Computed values

Heusler Co2FeGe in Fm-3m / HSEsol / net moment 1.5 μB per atom [experiment: saturation moment per atom 1.39 μB (at 4.2 or 5 K)]
orthorhombic BiSeI in Pnma, geometry optimized at the r²SCAN+rVV10 level / an optimally tuned hybrid with spin-orbit coupling / calculated least direct gap 1.69 eV [experiment: BiSeI (Pnma): smallest direct gap 1.39 eV (film, room-temperature photoluminescence peak)]
tetragonal PbBrF in P4/nmm / r²SCAN0 / energy of formation -1.9 eV per atom
orthorhombic Li2Mo2O5(SeO3)2 in Pmn21 / PBE0 / volume 13 Å³ per atom
orthorhombic BaMnF4 in Cmc21 / B3LYP (remark: in its own antiferromagnetic order) / net moment 0.0 μB per atom
rock-salt PbTe in Fm-3m / r2SCAN / volume 35 Å³ per atom [experiment: volume 33.60 Å³/atom (diffraction)]
cubic FeAl2O4 in Fd-3m / vdW-DF-cx / lattice constant a 8.152 Å [experiment: a = 8.12 Å (H1_1 (spinel type), diffraction)]
Nb3Se5Cl7 in P21/m / LDA / lattice constant a 7.472 Å / lattice constant b 12.403 Å / lattice constant c 7.871 Å / cell angle β 107.66 degrees
zincblende InSb in F-43m / SCAN / lattice constant a 6.528 Å [experiment: a = 6.48 Å (cubic)]
ottemannite Sn2S3 in Pnma / HSE06 / volume 25 Å³ per atom [experiment: volume 23.28 Å³/atom (diffraction)]
triclinic KSbSe2 in P-1 / r²SCAN-L / calculated least direct gap 1.62 eV
corundum-type Ti2O3 in R-3c / HSEsol / isotropic shear modulus 96.4 GPa / isotropic Young's modulus 251 GPa / isotropic Poisson's ratio 0.301 / elastic constant C11 350 GPa / elastic constant C12 139 GPa / elastic constant C13 152 GPa [experiment: shear modulus 94.5 GPa, Poisson's ratio 0.302 (α-Al2O3 type, 296 K, Hill average of single-crystal constants, ultrasonic pulse)]
ErFeO3 orthoferrite / r²SCANh / energy of formation -3.0 eV per atom [experiment: formation enthalpy -1400 kJ/mol, or -2.903 eV/atom (298.15 K, solid-state electrochemical cells and DSC)]
cubic CsPbCl3 in Pm-3m, on the r2SCAN+rVV10 structure / B3LYP / calculated least direct gap 3.12 eV
rocksalt EuO / r2SCAN / isotropic shear modulus 65.6 GPa / isotropic Young's modulus 163 GPa / isotropic Poisson's ratio 0.242 / elastic constant C11 217 GPa / elastic constant C12 48.9 GPa / elastic constant C13 48.9 GPa [experiment: C11 192 GPa (single crystal, 78 K, ultrasonic velocities), C12 42.5 GPa (single crystal, 78 K, ultrasonic velocities)]
hexagonal RbSc(SeO3)2 in P63mc / PBE0 / lattice constant a 5.610 Å / lattice constant c 12.668 Å [experiment: a = 5.593, c = 12.233 Å (298 K, diffraction)]